Computed values

Q: What does GGA-PBEsol give for Lu substituting for Hf in Ba2HfO4 (space group I4/mmm) (1 in 5)?
A: The computed widest gap near the Fermi level is 3.332 eV and the computed gap between filled and empty levels is 0.000 eV.

Q: What does DD-r2SCANH+SOC give for trigonal In₅GaSe₃S₃ (space group P3m1, no. 156)?
A: The computed widest gap near the Fermi level is 1.808 eV and the computed gap between filled and empty levels is 1.808 eV.

Q: What does HSE give for Re substituting for Cu in delafossite CuAlO2 (space group R-3m) (1 in 16) (remark: doubtful)?
A: The computed widest gap near the Fermi level is 0.780 eV.

Task: estimate the HSE result for monoclinic In₅As₃S₃ (space group Pm, no. 6).
Answer: computed widest gap near the Fermi level 0.975 eV and computed gap between filled and empty levels 0.975 eV

Task: estimate the r2SCAN+D4 result for monoclinic BaH₂O₇Cl₂ (space group C2/c, no. 15).
Answer: computed widest gap near the Fermi level 5.799 eV and computed gap between filled and empty levels 5.799 eV

Task: estimate the GW (G0W0 from r2SCAN) result for monoclinic Ta₂SnO₆ (space group C2/c, no. 15).
Answer: computed widest gap near the Fermi level 3.774 eV and computed gap between filled and empty levels 3.774 eV

Q: What does mTASK give for Se_Si in magnesium metasilicate post-perovskite (space group Cmcm, no. 63) (with 16.7% selenium)?
A: The computed widest gap near the Fermi level is 3.483 eV and the computed gap between filled and empty levels is 3.483 eV.
Experimentally, undoped MgSiO3 (enstatite, Pbca) has a band gap of 8.8 eV (300 K, normal-incidence specular reflectance).

Task: estimate the GGA-PBEsol result for double perovskite Ca₂FeOsO₆ (remark: doubtful).
Answer: computed widest gap near the Fermi level 0.219 eV and computed gap between filled and empty levels 0.219 eV
In experiments on it, the band gap is 1.2 eV.

Q: What does vdW-DF-cx give for tetragonal SrCaCr₂O₈ (space group I-4m2, no. 119)?
A: The computed widest gap near the Fermi level is 2.616 eV and the computed gap between filled and empty levels is 2.616 eV.

Task: estimate the HSE result for P_O (2-fold site) in orthorhombic SrV₃O₇ (space group Pmmn, no. 59) (1 in every 28 substituted).
Answer: computed widest gap near the Fermi level 2.822 eV, computed gap between filled and empty levels 2.822 eV, net spin moment of the cell 11 μB and largest spin moment on one atom 0.775 μB

Q: What does optB88-vdW give for monoclinic Li₂PbSnS₂Se₂ (space group C2, no. 5)?
A: The computed widest gap near the Fermi level is 1.808 eV and the computed gap between filled and empty levels is 1.808 eV.

Task: estimate the HSE03 result for a neutral O vacancy (site 1 of 3) in KVS2O8 (space group C2/m) (36-atom cell) (remark: doubtful).
Answer: computed widest gap near the Fermi level 2.503 eV

Task: estimate the r²SCAN result for neutral Va_As (site 1 of 2) in orthorhombic Ga₂Al₂As₃Sb (space group Cmm2, no. 35) (periodic cell with 32 atoms).
Answer: computed widest gap near the Fermi level 0.601 eV and computed gap between filled and empty levels 0.000 eV

Q: What does HSE give for S_Sb in monoclinic Ga₅PAs₃Sb (space group Cm, no. 8) (1 in every 5 substituted)?
A: The computed widest gap near the Fermi level is 1.165 eV and the computed gap between filled and empty levels is 0.000 eV.

Task: estimate the r²SCAN result for Ge (space group P43212).
Answer: computed widest gap near the Fermi level 0.712 eV and computed gap between filled and empty levels 0.712 eV

Task: estimate the HSE result for Cd_Ca in orthorhombic Ca₂Ga₂O₅ (space group Ima2, no. 46) (1 in every 8 substituted).
Answer: computed widest gap near the Fermi level 3.800 eV and computed gap between filled and empty levels 3.800 eV

Q: What does HSE give for P_S in tetragonal Cd₂OS (space group I-42d, no. 122) (with 12.5% phosphorus)?
A: The computed widest gap near the Fermi level is 0.723 eV, the computed gap between filled and empty levels is 0.723 eV, the net spin moment of the cell is 1 μB and the largest spin moment on one atom is 0.293 μB.

Q: What does HSE give for trigonal MgO (magnesium oxide) (space group P3m1, no. 156)?
A: The computed widest gap near the Fermi level is 5.220 eV and the computed gap between filled and empty levels is 5.220 eV.
In the lab, MgO (Fm-3m) shows a band gap of 7.8 eV (direct).

Task: estimate the r2SCANh result for Sb substituting for Se (site 1 of 2) in Li2BaSiSSe3 (space group Cm) (1 in 12).
Answer: computed widest gap near the Fermi level 1.210 eV, computed gap between filled and empty levels 1.010 eV, net spin moment of the cell 1 μB and largest spin moment on one atom 0.278 μB

Q: What does r2SCAN+D3(BJ) give for neutral Va_Se (site 2 of 4) in orthorhombic Se (selenium) (space group P2₁2₁2₁, no. 19) (periodic cell with 32 atoms)?
A: The computed widest gap near the Fermi level is 1.533 eV and the computed gap between filled and empty levels is 1.533 eV.
In the lab, undoped Se (hexagonal, P3121) shows a band gap of 1.77 eV.

Task: estimate the HSE result for a neutral Cl interstitial in Cs2ThCl6 (space group P-3m1) (27-atom cell).
Answer: computed widest gap near the Fermi level 5.050 eV, computed gap between filled and empty levels 0.721 eV, net spin moment of the cell 1 μB and largest spin moment on one atom 0.414 μB

Task: estimate the GAM result for Ba2HgS3 (space group Pnma).
Answer: computed widest gap near the Fermi level 1.759 eV and computed gap between filled and empty levels 1.759 eV

Q: What does HSE give for Ga_Cd (site 3 of 8) in trigonal Cd₄SSe₃ (space group P3m1, no. 156) (1 in every 24 substituted) (remark: doubtful)?
A: The computed widest gap near the Fermi level is 1.027 eV, the net spin moment of the cell is 0.000 μB and the largest spin moment on one atom is 0.000 μB.

Q: What does DFT-LDA give for Pt_Y in rock-salt yttrium nitride (1 in every 16 substituted)?
A: The computed widest gap near the Fermi level is 0.300 eV and the computed gap between filled and empty levels is 0.000 eV.
As measured, undoped YN (Fm-3m) has a band gap of 1.5 eV.